Computed values

LiCaYF6 (space group P3) was studied in HISS, where its average volume per atom equals 11.4 A^3/atom.

ilmenite-type NaNbO3 (space group R-3) (+2% biaxial strain in the (0001) plane) was studied in DFT-r2SCAN, where its average volume per atom equals 13.2 A^3/atom. In experiments on unstrained NaNbO3 (R-3), the volume is 12.83 Å³/atom (diffraction).

Within PET-OMAD-S (machine-learned potential), Be₃ZnS₂Se₂ (space group #160) is found to have an average volume per atom of 16.8 A^3/atom.

Pt7Ni (space group Fm-3m) was studied in DFT-PBEsol, where its average volume per atom equals 14.6 A^3/atom.

Within DFT (LDA), K2AgSbO4 (space group I-4) (+1% biaxial strain in the (001) plane) is found to have an average volume per atom of 17.2 A^3/atom.

Within DFT (LDA), Hf₂Zr₃TiN₆ (space group #189) is found to have an average volume per atom of 11.1 A^3/atom.

Within rMS-RPBEl, TiSe2 (space group Pbcn) (-0.8% biaxial strain in the (001) plane) is found to have an average volume per atom of 22.1 A^3/atom. In experiments on unstrained TiSe2 (P-3m1), the volume is 21.80 Å³/atom (diffraction).

Within DFT-HSE06, ordered Sr₀.₇₅Ca₀.₂₅O (space group #221) is found to have an average volume per atom of 16.5 A^3/atom.